DFT results

r2SCAN gives Ir3 La2 Rh1 Si4 (space group No. 115) (remark: metallic, and in good metals electrons carry most of the heat) a B/G ratio of 1.46, a P-wave velocity V_P of 5.32 km s⁻¹, a transverse sound velocity of 3.19 km s⁻¹, an average speed of sound of 3.52 km s⁻¹, a T_Debye of 403 K and a minimum lattice thermal conductivity of 0.96 W/(m K).
r²SCAN+U gives Mn1 O6 Tb2 Zn1 (space group No. 14) a μ_Mn (excl. 4f moments) of 2.62 μB.
r2SCAN predicts that BaRh4Se8 (space group C2/m) has an energy above the convex hull of 0.0 meV per atom, an E_coh per atom of 4.20 eV per atom and a density ρ of 7.11 g/cm³.
r²SCAN + SOC gives Na4PbSi2Te6 (space group C2) a r2SCAN band gap with spin-orbit coupling of 1.54 eV.
r²SCAN+rVV10 predicts that In1 S8 Sn3 Tl3 (space group No. 166) has a CIELAB lightness L* of 61, an a* of 4, a b* coordinate in CIELAB colour space of 1 and a C* value in CIELAB color space of 4.
r²SCAN+rVV10 predicts that Cu1 N4 O10 (space group No. 11) has an elastic stiffness C44 of 11.2 GPa, an elastic stiffness C55 of 11.5 GPa, an elastic stiffness C66 of 18.0 GPa, an elastic stiffness C15 of -1.6 GPa, an elastic stiffness C25 of -3.6 GPa and an elastic stiffness C35 of -0.8 GPa.
r²SCAN+rVV10 gives As1 Cs1 Ge1 Te3 (space group No. 11) a ΔE_f of -0.4 eV per atom.
r²SCAN+rVV10 gives Am1 Cl6 Fr2 K1 (space group No. 225) an electric field gradient V_zz at Cl of 1.98 ×10²¹ V/m², an EFG asymmetry parameter η at the Cl site of 0.27, an absolute value of eQV_zz/h at the chlorine nucleus of 3.90 MHz and a highest-frequency Cl NQR line of 1.97 MHz.
r²SCAN + SOC predicts that Bi3 K3 S8 Ti1 (space group No. 166) has a magnitude of the valence-band spin splitting of 0.00 meV, a linear-in-k valence-band spin-splitting parameter of 0.00 eV Å, a conduction band spin-splitting energy of 0.00 meV and a spin-splitting parameter α of the conduction band of 0.00 eV Å.
HSE06 predicts that B2 O6 Pb2 Sr1 (space group No. 147) has a calculated E_g of 4.3 eV.
r2SCAN gives Cr1 Sb1 Se1 (space group No. 14) an a-axis electron effective mass of 0.57 m_0, an effective mass of electrons along the ab-plane normal of 1.4 m_0 and a m_e* along b of 3.0 m_0.
r2SCAN gives andalusite (Al2SiO5) a bulk modulus B_0 of 159 GPa. Measurements on it find a bulk modulus of 151 GPa (single crystal, single-crystal X-ray diffraction to 3.7 GPa).